Computed values

At the LDA level, Ge₄I₃Br₅ (No. 8) shows a volume per atom of 30 Å^3/atom. When GaN (P63mc) is measured, the volume is 11.52 Å³/atom (diffraction). At the Tersoff (force field) level, gallium mononitride (GaN) (No. 160) shows a volume per atom of 11 Å^3/atom. At the r²SCAN level, Al₅As₄Sb (No. 82) (-0.8% [001] uniaxial strain) shows a volume per atom of 24 Å^3/atom. According to r²SCAN, Zn₂AgInTe₄ (No. 121) has a volume per atom of 31 Å^3/atom. According to PET-MAD-S 1.6+D3(BJ) (machine-learned potential), CsAgSeF6 (P312) has a volume per atom of 21 Å^3/atom. According to r²SCAN, BaMgAu (No. 187) has a volume per atom of 31 Å^3/atom. According to r²SCAN, LiPd₂Ni₉ (No. 164) has a volume per atom of 11 Å^3/atom. At the mBEEF level, Hf₂ZrSe₆ (No. 8) shows a volume per atom of 26 Å^3/atom.